Calculations on AgCd2AlTe4 (space group I-42m) with r2SCAN yield a formation energy of -0.50 eV per atom. With LDA, we obtain for the point defect Sn_Ga (site 4 of 7) in Ga7P3As4 (space group Imm2) (1 out of 14) (remark: doubtful: it includes the strain energy of another functional's geometry) a substitution energy of 1.59 eV. Calculations on the point defect V_Se[0] in Fr2CdSe2 (space group Ibam) (30 atoms per supercell) with r2SCAN yield a mean outward shift of the defect site's first shell of neighbours of -0.358 Å and a largest shift of a host atom of 0.410 Å. Calculations on the (100) surface plane of ordered In0.5Ga0.5S0.5Se0.5 (space group Pmn2_1) (thickness t = 5.8 Å) with HSE06 yield a computed smallest direct gap of 1.223 eV. Calculations on YCuZn (space group P-62m) with r2SCAN yield a lattice constant a of 7.120 Å, a lattice constant c of 3.801 Å, a density of 6.502 g/cm³, a mean distance to the nearest neighbour of 2.708 Å and a shortest distance between two atoms of 2.562 Å. With MS-B86bl, we obtain for In3PAs2 (space group P-3m1) a computed band gap of 0.00 eV. In the lab, In3PAs2 (alloy, F-43m) shows a band gap of 0.7 eV (0 K, transmission edge and photoluminescence). Calculations on P substituting for Se (site 1 of 4) in a sheet of HfZrS2Se2 (1 in 12) with SOGGA (remark: doubtful) yield a work function of 6.01 eV. With LDA, we obtain for the point defect O_N in Ca4Sn2N (space group I4_1/amd) (1 out of 4) a substitution energy of -3.26 eV.